First-principles data

| Formula | Space group | System | Method | Atomic volume [Å^3/atom] | measured |
|---|---|---|---|---|---|
| Ca2MgO3 | Immm | - | rigid-ion Morse (force field) | 12.3 | - |
| Li2GeF6 | P-31m | - | DFT (r2SCAN) | 9.6 | Li2GeF6 (P321): volume 10.48 Å³/atom (diffraction) |
| BeZnSe2 | P3m1 | - | PET-MAD-S 1.6 (machine-learned potential) | 20.0 | - |
| In4 Mo1 | Im$\bar{3}$m, no. 229 | - | DFT (r2SCAN) | 25.7 | - |
| AgTaO$_{3}$ (silver tantalate) | R$\bar{3}$, no. 148 | - | DFT (r2SCAN) | 13.6 | AgTaO3 (R3c): volume 12.10 Å³/atom (diffraction) |
| Ca1 Ga1 Lu1 Si1 | Amm2, no. 38 | - | DFT (r2SCAN) | 22.7 | - |
| Al2 In3 Ti3 | P$\bar{6}$2m, no. 189 | - | r²SCAN+SOC | 18.5 | - |
| As1 In6 N1 P4 | P3m1, no. 156 | - | DFT (PBEsol) | 24.1 | - |
| ZnTe (zinc telluride) | P6$_{4}$22, no. 181 | - | DFT-LDA | 24.7 | ZnTe (F-43m): volume 28.08 Å³/atom (diffraction) |
| Au1 B2 Hf2 | Cmmm, no. 65 | - | PET-OMAD-S (machine-learned potential) | 13.5 | - |
| S1 Sb1 | P$\bar{3}$m1, no. 164 | - | PET-OMat-S+D3(BJ) (machine-learned potential) | 25.0 | - |
| SrO$_{2}$ (strontium peroxide) | Immm, no. 71 | uniaxial [100] strain of -2% | MACE-MPA-0+D3(BJ) (machine-learned potential) | 15.3 | unstrained SrO2 (I4/mmm): volume 13.76 Å³/atom (diffraction) |